Computed values

Q: What does DFT (r2SCAN) give for scheelite-type CaWO4 (remark: the highest polar mode's)?
A: The Γ-point TO mode frequency is 803 1/cm.

Task: estimate the rev-vdW-DF2 result for chiolite (Na5Al3F14).
Answer: lattice constant a 7.031 Å and cell parameter along the c axis 10.468 Å
In the lab, it shows a = 7, c = 10.39 Å (chiolite, powder, 298 K, X-ray diffraction).

Q: What does r2SCANh give for A15 Zr3Au [Pm-3n, cubic]?
A: The mean atomic volume is 20.9 A^3/atom.
In the lab, it shows a volume of 20.64 Å³/atom (diffraction).

Q: What does optB86b-vdW give for TbInO3 [P63cm]?
A: The mean atomic volume is 14.2 A^3/atom.
As measured, TbInO3 (P63cm) has a volume of 14.14 Å³/atom (273 K, diffraction).